DFT results

CsB2AsO6 [Ima2, No. 46]; HSE; calculated band gap: 3.79 eV
LiTbAl6 [Fm-3m, No. 225]; r²SCAN (remark: 4f levels left out); calculated band gap: 0.00 eV
GdTiSbO6 [P312, No. 149]; r2SCAN+U; calculated band gap: 3.48 eV
K2Ra2V3F12 [P3m1, No. 156]; r2SCAN+U; calculated band gap: 2.65 eV
RbLuSe2 [R-3m]; r2SCAN+rVV10; calculated band gap: 2.25 eV
SnSO4 [P21/m]; r2SCAN+rVV10; calculated band gap: 4.33 eV
Ba3NF3 [Pm-3m, No. 221]; HSE; calculated band gap: 1.62 eV
Fe2O3 [Cc, No. 9]; r2SCAN+U; calculated band gap: 2.36 eV; vs expt.: Fe2O3 (hematite, R-3c): band gap 2.1 eV (n-type)
LiScTiO4 [Imma, No. 74]; HSE; calculated band gap: 4.16 eV
Sr2Pd2InH4 [Immm, No. 71], spin-unpolarized; r²SCAN; calculated band gap: 0.00 eV
In2ZrBr6 [I4/m, No. 87]; HSE; calculated band gap: 2.98 eV
Gd2GaAsS2 [P-3m1]; GGA-PBE; calculated band gap: 0.64 eV
SrIr3GaSi [P-6m2, No. 187]; r²SCAN; calculated band gap: 0.00 eV
TiSnO3 [R3m, No. 160]; HSE; calculated band gap: 2.60 eV; vs expt.: TiSnO3 (R-3): band gap 1.82 eV (powder, diffuse reflectance)
MgCoGe [P4/nmm, No. 129]; r²SCAN; calculated band gap: 0.00 eV
BaMgGe [P-6m2, No. 187]; r²SCAN; calculated band gap: 0.00 eV